Formula; Symmetry; System; measured; Functional; Remark; Result
KYMn2O6; P-6m2; -; -; GGA-PBE; -; "unit-cell parameter a 5.338 angstrom; c-axis length 4.843 angstrom; calculated density 4.639 g/cc; average nearest-neighbor distance 2.058 angstrom"
paraelectric lithium niobate; -; under biaxial strain of +1.5% in the (11-20) plane; "unstrained LiNbO3 (R-3c): a = 5.138, c = 13.499 Å (diffraction); unstrained LiNbO3 (R3c): density = 4644 kg/m³ (single crystal, 277 K)"; GGA-PBE; -; "unit-cell parameter a 5.272 angstrom; c-axis length 14.00 angstrom; calculated density 4.424 g/cc; average nearest-neighbor distance 1.996 angstrom; shortest Nb–neighbor distance in the first coordination shell 1.996 angstrom; longest center-to-vertex distance in the Nb coordination polyhedron 2.015 angstrom"
SrSnZr2O6; P4/mmm, #123; -; -; GGA-PBE; -; "unit-cell parameter a 4.173 angstrom; c-axis length 8.352 angstrom; calculated density 5.535 g/cc; average nearest-neighbor distance 2.257 angstrom"
wurtzite zinc sulfide; P6_3mc, #186; under biaxial strain of -1% in the (0001) plane; "unstrained ZnS (P63mc): a = 3.823 Å (298 K, powder X-ray diffraction); unstrained ZnS (wurtzite 2H, P63mc): density = 4.09 g/cm³ (X-ray density)"; GGA-PBE; -; "unit-cell parameter a 3.808 angstrom; c-axis length 6.344 angstrom; calculated density 4.062 g/cc; average nearest-neighbor distance 2.344 angstrom; shortest S–neighbor distance in the first coordination shell 2.344 angstrom; longest center-to-vertex distance in the S coordination polyhedron 2.358 angstrom"
Mo2MnSi; Fm-3m; -; -; GGA-PBEsol; not the ground state; "unit-cell parameter a 6.001 angstrom; calculated density 8.451 g/cc; average nearest-neighbor distance 2.598 angstrom"
Fe6VSi4; R-3m, #166; -; -; GGA-PBE; -; "unit-cell parameter a 4.844 angstrom; c-axis length 18.98 angstrom"
BaHfO2S; P4/mmm, #123; -; -; GGA-PBEsol; -; "unit-cell parameter a 4.216 angstrom; c-axis length 5.026 angstrom; calculated density 7.061 g/cc; average nearest-neighbor distance 2.364 angstrom"
cubic perovskite potassium chromium trifluoride; -; external pressure of 4 GPa; -; GGA-PBEsol; -; "unit-cell parameter a 4.060 angstrom; calculated density 3.673 g/cc; average nearest-neighbor distance 2.198 angstrom; shortest F–neighbor distance in the first coordination shell 2.030 angstrom; longest center-to-vertex distance in the F coordination polyhedron 2.030 angstrom; ΔV/V -4.501 %"
In2ScAlO6; Cm, #8; -; -; GGA-PBE; -; "unit-cell parameter a 11.72 angstrom; b 3.182 angstrom; c-axis length 6.779 angstrom; calculated density 5.409 g/cc; average nearest-neighbor distance 1.998 angstrom; β angle of the conventional unit cell 105.1 °"
tetragonal barium titanate; -; -; a = 3.992, c = 4.032 Å (tetragonal perovskite), density = 6.017 g/cm³ (theoretical (fully dense) density); GGA-PBEsol; -; "unit-cell parameter a 3.968 angstrom; c-axis length 4.069 angstrom; calculated density 6.045 g/cc; average nearest-neighbor distance 2.089 angstrom; minimum distance from Ti to any other atom 1.840 angstrom"
InVTe4; P2/m; +2.25% biaxial strain in the (001) plane; -; PBE+D3(BJ); -; "unit-cell parameter a 6.162 angstrom; b 3.739 angstrom; c-axis length 7.299 angstrom; calculated density 6.712 g/cc; average nearest-neighbor distance 2.728 angstrom; shortest Te–neighbor distance in the first coordination shell 2.659 angstrom"
In2TeSe; -; sheet; -; r²SCAN; -; "unit-cell parameter a 4.189 angstrom; average nearest-neighbor distance 2.750 angstrom; geometric thickness (center to center of the outermost atoms) 5.428 angstrom"
ordered Si0.5Ge0.3Sn0.2; R3m, #160; under biaxial strain of +0.75% in the (0001) plane; -; GGA-PBE; -; "unit-cell parameter a 4.111 angstrom; c-axis length 50.22 angstrom; calculated density 4.037 g/cc; average nearest-neighbor distance 2.466 angstrom; shortest Sn–neighbor distance in the first coordination shell 2.590 angstrom; longest center-to-vertex distance in the Sn coordination polyhedron 2.626 angstrom"
Ba2MgBr6; P-3m1, #164; -; -; GGA-PBE; -; "unit-cell parameter a 5.497 angstrom; c-axis length 12.13 angstrom; calculated density 4.074 g/cc; average nearest-neighbor distance 3.036 angstrom"
Sn2Sb2Se5; Cm, #8; -; -; r²SCAN; -; "unit-cell parameter a 13.22 angstrom; b 5.865 angstrom; c-axis length 9.381 angstrom; calculated density 5.607 g/cc; average nearest-neighbor distance 2.735 angstrom; β angle of the conventional unit cell 134.5 °"
SnSe; Cmcm; -0.5% uniaxial strain along [100]; unstrained SnSe (orthorhombic distorted rock salt, Pnma): density = 6.18 g/cm³ (300 K); rVV10; -; "unit-cell parameter a 4.302 angstrom; b 11.99 angstrom; c-axis length 4.361 angstrom; calculated density 5.835 g/cc; average nearest-neighbor distance 2.768 angstrom; shortest Se–neighbor distance in the first coordination shell 2.768 angstrom"